DFT results

Ca4Rh3 (space group C2/c) was studied in DFT (r2SCAN), where its atomic volume equals 24.5 Å^3/atom. Pd6Ag3Te (space group C2/m) was studied in DFT (r2SCAN), where its atomic volume equals 16.2 Å^3/atom. Mn3Si2Se6 (space group P-31c) was studied in DFT (r2SCAN), where its atomic volume equals 22.5 Å^3/atom. Experimentally, Ge3Sb2O9 (P63/m) has a volume of 14.83 Å³/atom (diffraction). Within HSE06+D3, Ge3Sb2O9 (space group P63/m) is found to have an atomic volume of 14.7 Å^3/atom.